Simulation summary

Q: What does r²SCAN give for the hexagonal CTeY2 (10-12) surface in P63/mmc?
A: The work function Φ is 2.71 eV.

Q: What does a hybrid's calculation of manganese's light (HSE06 ΔSCF on r²SCAN+U's structure, scaled to measurement) give for rhombohedral Cl4Mg in R-3m?
A: The Mn²⁺ photoluminescence (PL) energy is 1.897 eV.

Q: What does G0W0@r²SCAN give for trigonal O6SnTi2 in P-31m?
A: The theoretical smallest vertical QP gap minus fundamental QP gap (G₀W₀ without e–h interaction) is 0.48 eV.

Task: estimate the r²SCAN result for a neutral missing N atom in tetragonal N11Si6Y3 in P4bm.
Answer: change in total supercell magnetisation on introducing a vacancy 1 Bohr magnetons